Simulation summary

scheelite-type lead tungsten oxide by HSE06@PBE => calculated band gap 4.52 eV; vs measured: band gap 3.9 eV (scheelite)
tetragonal AgCa in P4/mmm by LDA => calculated band gap 0.00 eV
monoclinic TiHfSe4 in C2/m by PBE+D3(BJ) => calculated band gap 0.00 eV
monoclinic Sn3Ge3SeS2Te3 (010) in Cm, 12.4 Å film by HSE06@PBE => calculated band gap 1.07 eV
rhombohedral HgMgS2 (11-20) in R3m, 6.1 Å film by HSE06@PBE => calculated band gap 2.81 eV
orthorhombic In3PAsSb (100) in Imm2, 4.3 Å film by HSE06 => calculated band gap 1.77 eV
Mg3Ag5 in C222 by r²SCAN => calculated band gap 0.00 eV
orthorhombic AlGa2Sb3 (010) in Imm2, 19.5 Å film by r²SCAN => calculated band gap 0.72 eV
rhombohedral SnSi3 (11-20) in R3m, 6.1 Å film, hydrogen-capped by HSEsol => calculated band gap 2.04 eV
monoclinic ScAlMg3O6 in Cm by B3LYP => calculated band gap 4.84 eV
rhombohedral AlScMgO4 in R3m by r²SCAN => calculated band gap 5.07 eV
α-Sn in Fd-3m, (111) surface, 11.3 Å film, hydrogen-capped by PBEsol (remark: doubtful: the gap is so narrow that the bands may be crossed or inverted) => calculated band gap 0.10 eV; vs measured: bulk Sn (Fd-3m): band gap 0 eV (at an unstated temperature)
rhombohedral Zn3MgO4 in R-3m by HSE03 => calculated band gap 2.93 eV; vs measured: Zn3MgO4 (alloy, P63mc): band gap 3.83 eV (film, optical absorption)
NbTa2N3, film, in (10-10) orientation,, about 14 Å thick (on the ordered crystal's own axes), with P for the outermost N by PBEsol => calculated band gap 0.00 eV
zinc-blende germanium carbide by GW (G₀W₀@PBE) => calculated band gap 2.25 eV
monoclinic Ag3LiCl4 (100) in C2/m, 6.4 Å film by HSE06@PBE => calculated band gap 3.42 eV